DFT results

compound, symmetry, case, theory, remark, result, observed
delafossite YCuO2, "R-3m, no. 166", "substitutional Sn on the Y site (SnY), 1-in-7 replacement", HSE, -, calculated widest gap near the Fermi level 1.550 eV; calculated gap between filled and empty levels 0.933 eV; net spin moment of the cell 1 μB; largest spin moment on one atom 0.362 μB, undoped YCuO2 (phase not stated): optical gap 3.5 eV
monoclinic ZrMoO5, "C2/c, no. 15", -, HSE, doubtful: it relaxed to a cell whose proportions differ from the given one's by over 8%, calculated widest gap near the Fermi level 3.639 eV; calculated gap between filled and empty levels 3.639 eV, -
rhombohedral TlGaF6, "R-3, no. 148", "neutral Tl vacancy defect (VTl), cell size N_atoms = 32", MS-B86bl, -, calculated widest gap near the Fermi level 2.981 eV; calculated gap between filled and empty levels 0.038 eV, -
rock-salt strontium oxide, "Fm-3m, no. 225", "substitutional Rh on the Sr site (RhSr), 1-in-27 replacement", r²SCAN, -, calculated widest gap near the Fermi level 1.400 eV; calculated gap between filled and empty levels 0.000 eV, undoped SrO (Fm-3m): band gap 5.8 eV
Y7CoI12, R-3, -, r2SCANh, -, calculated widest gap near the Fermi level 0.875 eV; calculated gap between filled and empty levels 0.875 eV, -
stannite-type CuZn2InS4, -, -, r2SCAN+D3(BJ), -, calculated widest gap near the Fermi level 1.260 eV; calculated gap between filled and empty levels 1.260 eV, -
monoclinic strontium orthosilicate, -, -, TPSS, -, calculated widest gap near the Fermi level 4.801 eV; calculated gap between filled and empty levels 4.801 eV, -
Sr3MoO6, R-3, "Sc substituting for Sr, 1 in 12", HSE, -, calculated widest gap near the Fermi level 2.308 eV; calculated gap between filled and empty levels 1.605 eV; net spin moment of the cell 1 μB; largest spin moment on one atom 0.566 μB, -
rhombohedral GeSi13, "R3, no. 146", "substitutional Sn on the Si site (SnSi) (site 2 of 5), 1-in-39 replacement", HSE, doubtful: the cell isn't fully relaxed, calculated widest gap near the Fermi level 1.102 eV; calculated gap between filled and empty levels 1.102 eV, -
monoclinic Ga15Al9Se12P2S10, "Cm, no. 8", two solute atoms far from each other, DFT-LDA, -, calculated widest gap near the Fermi level 0.290 eV; calculated gap between filled and empty levels 0.000 eV, -
monoclinic CuP2O4H4, "P21/c, no. 14", -, PBEsol+D3(BJ)+U, -, calculated widest gap near the Fermi level 2.656 eV; calculated gap between filled and empty levels 2.260 eV, -
monoclinic BaSrGeO4, "P21/m, no. 11", "neutral O vacancy defect (VO) (site 3 of 3), cell size N_atoms = 28", HSEsol, -, calculated widest gap near the Fermi level 3.846 eV; calculated gap between filled and empty levels 3.846 eV, -
monoclinic W2Se3Te, "P2/m, no. 10", -, DSH, -, calculated widest gap near the Fermi level 1.373 eV; calculated gap between filled and empty levels 1.373 eV, -
orthorhombic copper germanate, "Pmma, no. 51", -, HSE12s, not the ground state, calculated widest gap near the Fermi level 3.904 eV; calculated gap between filled and empty levels 3.904 eV; largest spin moment on one atom 0.830 μB, "band gap 3.5 eV (orthorhombic chain germanate, optical absorption)"
HfSn2S3Se3, P3m1, -, rev-vdW-DF2, -, calculated widest gap near the Fermi level 0.510 eV; calculated gap between filled and empty levels 0.510 eV, -
K2SnHfSe4, P2/m, -, HSE, -, calculated widest gap near the Fermi level 0.564 eV; calculated gap between filled and empty levels 0.564 eV, -
orthorhombic Hf2TiN2O3, "Amm2, no. 38", -, HISS, -, calculated widest gap near the Fermi level 3.879 eV; calculated gap between filled and empty levels 3.879 eV, -
hexagonal magnesium boron nitride, "P63/mmc, no. 194", -, DD-RSH-CAM, -, calculated widest gap near the Fermi level 3.529 eV; calculated gap between filled and empty levels 3.529 eV, -
triclinic MgMnVP2O8F2, "P-1, no. 2", "neutral vanadium self-interstitial, cell size N_atoms = 30", r2SCAN+rVV10, -, calculated widest gap near the Fermi level 0.828 eV; calculated gap between filled and empty levels 0.215 eV, -
orthorhombic CdZn3Se2Te2, "Amm2, no. 38", "substitutional As on the Te site (AsTe) (next to 2 Cd and 2 Zn), 1-in-8 replacement", r²SCAN, -, calculated widest gap near the Fermi level 0.948 eV; calculated gap between filled and empty levels 0.000 eV, -
Zn7S4Se3, Cm, "neutral S vacancy (site 4 of 4), 28-atom cell", HSE, -, calculated widest gap near the Fermi level 2.496 eV; calculated gap between filled and empty levels 2.496 eV, -
monoclinic SbS2, "C2/m, no. 12", -, DD-r2SCANH, -, calculated widest gap near the Fermi level 1.685 eV; calculated gap between filled and empty levels 1.685 eV, -
coloradoite (mercury telluride), -, -, r2SCAN50, -, calculated widest gap near the Fermi level 1.193 eV; calculated gap between filled and empty levels 1.193 eV, band gap 0.0 eV (300 K)
orthorhombic scandium(III) sulfide, "Fddd, no. 70", "substitutional Nb on the Sc site (NbSc) (site 1 of 2), 1-in-16 replacement", HSE, -, calculated widest gap near the Fermi level 0.798 eV; calculated gap between filled and empty levels 0.728 eV; net spin moment of the cell 2 μB; largest spin moment on one atom 1.198 μB, "undoped Sc2S3 (Fddd): band gap 2.53 eV (powder, diffuse reflection spectroscopy)"
hexagonal YGaO3, "P63cm, no. 185", "substitutional Be on the Ga site (BeGa), 1-in-6 replacement", HSE, -, calculated widest gap near the Fermi level 2.907 eV; calculated gap between filled and empty levels 1.941 eV; net spin moment of the cell 1 μB; largest spin moment on one atom 0.613 μB, -
tetragonal copper cadmium germanium selenide, -, -, HSE, -, calculated widest gap near the Fermi level 0.926 eV; calculated gap between filled and empty levels 0.926 eV, "band gap 1.29 eV (stannite, 300 K, indirect)"
NaAg2AlF6, R-3, "Pb substituting for Na, 1 in 4", GGA-PBEsol, -, calculated widest gap near the Fermi level 2.197 eV; calculated gap between filled and empty levels 0.000 eV, -
tetragonal germanium disulfide, "P42/nmc, no. 137", "substitutional Se on the S site (SeS), 1-in-16 replacement", optPBE-vdW, -, calculated widest gap near the Fermi level 0.619 eV; calculated gap between filled and empty levels 0.619 eV, "undoped GeS2 (amorphous, glass): optical gap 3.2 eV (approximate)"
orthorhombic MgCdZn2O4, "Pmm2, no. 25", "neutral Mg vacancy defect (VMg), cell size N_atoms = 32", r2SCAN+D3(BJ)-ATM, -, calculated widest gap near the Fermi level 1.089 eV; calculated gap between filled and empty levels 0.000 eV, -
modified spinel magnesium orthosilicate, -, "substitutional Sb on the Si site (SbSi), 1-in-4 replacement", GGA-PBEsol, -, calculated widest gap near the Fermi level 2.293 eV; calculated gap between filled and empty levels 0.000 eV, "undoped Mg2SiO4 (forsterite, Pnma): optical gap 7.5 eV (single crystal, onset of absorption, possibly excitonic, band gap may be higher, optical transmission)"
orthorhombic Mg2Zn3SSe4, "Imm2, no. 44", "substitutional Be on the Mg site (BeMg) (next to 4 Se), 1-in-10 replacement", DD-RSH-CAM, -, calculated widest gap near the Fermi level 3.491 eV; calculated gap between filled and empty levels 3.491 eV, -
double perovskite Sr2CoNbO6, "Fm-3m, no. 225", -, DD-RSH-CAM, -, calculated widest gap near the Fermi level 5.588 eV; calculated gap between filled and empty levels 5.588 eV, -